Simulation summary

* Hf3Ge in No. 223: DFT-PBE DOS within ~0.2 eV of E_F 1.177 states/eV per atom, Voigt–Reuss–Hill shear modulus 44.16 GPa, modulus of elasticity (Hill average) 117.2 GPa, elastic stiffness coefficient c11 222.4 GPa, elastic stiffness coefficient c12 57.78 GPa, elastic stiffness coefficient c44 28.32 GPa
* WMoO5 in Amm2: DFT-PBE DOS within ~0.2 eV of E_F 0.309 states/eV per atom
* SbAlPAs in No. 160: PBE+D3(BJ) DOS within ~0.2 eV of E_F 0.129 states/eV per atom
* Zr2CoNiIn in No. 65: DFT-PBE DOS within ~0.2 eV of E_F 0.706 states/eV per atom
* TaNbS2Se2, 2D form, +2% uniaxial strain along the shortest lattice vector, other dimensions fixed: DFT-PBEsol DOS within ~0.2 eV of E_F 0.516 states/eV per atom, strain-induced change in total energy 3.176 meV per atom, σ_2D (uniaxial, tensile positive) 1.588 N/m
* GaBBi2 in No. 156: r²SCAN+rVV10 DOS within ~0.2 eV of E_F 0.201 states/eV per atom, average v_F 4.273 10⁵ m/s
* TiBi2AlO6 in R-3, -1.2% biaxial strain in the (0001) plane: DFT (r2SCAN) DOS within ~0.2 eV of E_F 0.352 states/eV per atom
* NbW in Cmmm, +1.5% uniaxial strain along [010], other dimensions held: DFT-PBE DOS within ~0.2 eV of E_F 0.682 states/eV per atom, average v_F 6.966 10⁵ m/s, strain-induced change in total energy 3.626 meV per atom, longitudinal stress in uniaxial tension (+) or compression (−) 4.341 GPa
* Cu2NiSn in No. 225: AM05 DOS within ~0.2 eV of E_F 0.424 states/eV per atom, average v_F 7.528 10⁵ m/s
* B2 RuAl in Pm-3m: DFT-PBEsol DOS within ~0.2 eV of E_F 0.809 states/eV per atom, average v_F 5.494 10⁵ m/s
* ReSTe in P-6m2, at 2 GPa: PBE+D3(BJ) DOS within ~0.2 eV of E_F 0.876 states/eV per atom
* ordered GaSb0.5As0.5 in No. 160: DFT-PBE (remark: doubtful) DOS within ~0.2 eV of E_F 0.031 states/eV per atom
* NiCu2Zn in No. 123, uniaxial strain ε = +1.5% along [001]: DFT-PBEsol DOS within ~0.2 eV of E_F 0.285 states/eV per atom, strain-induced change in total energy 0.994 meV per atom, longitudinal stress in uniaxial tension (+) or compression (−) 1.936 GPa
* La2MnAlO6 in R-3: DFT-PBEsol DOS within ~0.2 eV of E_F 0.299 states/eV per atom, spin polarization ratio near the Fermi energy 100 %, largest single-site spin moment (m_max) 3.812 μ_B
* Ge2Al2S5 in No. 164: DFT-PBE (remark: doubtful) DOS within ~0.2 eV of E_F 0.036 states/eV per atom
* PtNi in No. 166: DFT-PBEsol DOS within ~0.2 eV of E_F 1.481 states/eV per atom, average v_F 3.339 10⁵ m/s, spin polarization ratio near the Fermi energy -63.27 %, largest single-site spin moment (m_max) 0.758 μ_B [expt.: Ni0.5Pt0.5 (alloy, Fm-3m): ordered moment 0.28 μB (for Ni, magnetic diffuse neutron scattering)]